Calculated properties

| Formula | Symmetry | Theory | Atomic volume [A^3/atom] | observed |
|---|---|---|---|---|
| Rh$_2$Ce$_3$ | R-3 | r²SCAN | 25 | - |
| Zr$_2$AmAcO$_7$ | Imma | r²SCAN | 14 | - |
| MgYB$_5$O$_{10}$ | P2$_1$/c | r²SCAN | 9 | - |
| Ru$_3$Ta$_2$Hf | Cmmm | r²SCAN | 16 | - |
| ZnErCsTe$_3$ | Cmcm | r2SCAN+rVV10 | 35 | volume 35.01 Å³/atom (153 K, diffraction) |
| K2CdGeSe4 | I-42m | r2SCAN+rVV10 | 27 | - |
| Pt$_2$CuNa$_2$O$_6$ | C2/m | r²SCAN | 12 | - |
| Cu$_9$Mg$_2$Sc | R-3m | r²SCAN | 14 | - |
| AgPd$_5$ | Cmmm | r²SCAN | 15 | - |
| NpMg$_2$LiO$_6$ | R3 | r²SCAN | 11 | - |
| Sn$_2$Ni$_4$Sr | I4/mcm | r²SCAN | 17 | - |
| GaCuPt$_3$ | C2/c | r²SCAN | 14 | - |
| Co$_4$ScB$_4$ | P4$_2$/nmc | r²SCAN | 9 | - |
| CuTlCsCl$_4$ | P2$_1$/m | r2SCAN+rVV10 | 29 | - |
| Hf2TiNiPd3As4 | Pm | r²SCAN | 17 | - |
| Cs3AsO3 | P213 | r2SCAN+rVV10 | 25 | - |
| Ag$_8$Pt | I4/mmm | r²SCAN | 17 | - |
| MnTaS4 | Pmn21 | r2SCAN+rVV10 | 19 | - |
| Pd5Pt4Ge4 | I4/m | r²SCAN | 15 | - |
| Mg3ZrCo8 | P3m1 | r²SCAN | 13 | - |
| Ge3As2P | C2/m | r2SCAN+rVV10 | 23 | - |
| AuLa$_4$Te$_2$Se | P2/m | r2SCAN+rVV10 | 31 | - |
| Au$_3$MnBa$_2$Sb$_4$ | P-4m2 | r2SCAN+rVV10 | 26 | - |
| Ag2PbOsCl8 | P2/m | r2SCAN+rVV10 | 24 | - |
| Ra$_2$As$_6$O$_{11}$ | P1 | r²SCAN | 18 | - |
| Ir$_3$Rh$_3$Ca$_2$B$_4$ | P2/m | r²SCAN | 13 | - |
| Co$_6$LaGe$_6$ | P6/mmm | r²SCAN | 14 | - |
| CuRhNbTa | Pmmm | r²SCAN | 15 | - |
| Sc$_4$GeSiC$_2$ | P-6m2 | r²SCAN | 17 | - |
| Pd$_4$HfMg$_3$ | I4/mmm | r²SCAN | 16 | - |
| NaCaNpCl6 | P-31c | r2SCAN+U | 29 | - |
| Bi$_2$AuPdBa$_2$ | P-6m2 | r2SCAN+rVV10 | 32 | - |